Computed values

orthorhombic intermetallic CoCu3Al3 (Imm2), +2.25% biaxial strain in the (100) plane, other dimensions held; PBEsol; computed band-gap energy 0.0 eV
cubic CsKAgBiBr6 (F-43m), +2.25% biaxial strain in the (110) plane; HSE06@PBE; computed band-gap energy 2.0 eV
cubic SrTiO3, at 16 GPa; HSE03; computed band-gap energy 3.1 eV [expt.: SrTiO3 (Pm-3m) at ambient pressure: band gap 3.2 eV (powder, photoelectrochemical photocurrent spectrum)]
wurtzite ZnS; LDA; computed band-gap energy 2.2 eV [expt.: band gap 3.91 eV (2H, 2 K, gap at Gamma)]
monoclinic tantalum niobium oxide (TaNbO5) (Pm); GW (G₀W₀@PBE); computed band-gap energy 3.0 eV
orthorhombic ordered Hf0.5Ti0.5OsAs (Amm2), +0.5% biaxial strain in the (100) plane; PBEsol; computed band-gap energy 0.0 eV
rhombohedral ordered InGa0.5Al0.5S3 (R3); HSE06@PBE; computed band-gap energy 1.6 eV
orthorhombic aluminum niobium oxide (AlNbO4) (Pbcn), +2.4% biaxial strain in the (001) plane; PBE0; computed band-gap energy 4.9 eV
rhombohedral ordered ZnSn0.5Ge0.5O3 (R3), -0.8% biaxial strain in the (0001) plane; HSE06@PBE; computed band-gap energy 3.3 eV
orthorhombic CuPS2 (Pnma); LDA (VWN); computed band-gap energy 0.2 eV
cubic barium osmium aluminum oxide (Ba2OsAlO6) (Fm-3m); HSE06 (remark: not the ground state); computed band-gap energy 1.8 eV
hafnium sulfide (HfS2), 2D sheet; HSE06; computed band-gap energy 1.9 eV
tetragonal ordered SrPd2AsSb0.5P0.5 (P4mm); PBE; computed band-gap energy 0.0 eV
rhombohedral strontium nitride (Sr2N) (R-3m), +1% uniaxial strain along [0001]; r²SCAN; computed band-gap energy 0.0 eV
rhombohedral Hf2Zr2GeO10 (R-3m); PBEsol0; computed band-gap energy 4.5 eV
Fe2CoAu (P4/mmm); PBE; computed band-gap energy 0.0 eV
W2S3Se (P3m1); HSE06@PBE; computed band-gap energy 1.1 eV
rhombohedral B2AsSb (R3m); PBEsol; computed band-gap energy 0.6 eV
orthorhombic ordered Ta0.5Nb0.5 (Cmmm), on the lattice of TaW; PBE+SOC; computed band-gap energy 0.0 eV
BeAl (P-6m2); rev-vdW-DF2; computed band-gap energy 0.0 eV
hexagonal cadmium sulfide (CdS) (P63/mmc), +1% biaxial strain in the (11-20) plane; PBEsol; computed band-gap energy 0.3 eV [expt.: unstrained CdS (hexagonal (greenockite)): band gap 2.42 eV (direct)]
Hf2S3Se, sheet; HSE06; computed band-gap energy 1.7 eV
Bi2Te2Se, 2D sheet, +2.4% biaxial strain in its plane; PBE+D3; computed band-gap energy 0.7 eV
monoclinic ordered Hf0.5Zr0.5O2 (Pc), +1.5% biaxial strain in the (001) plane; HSE06@PBE; computed band-gap energy 5.6 eV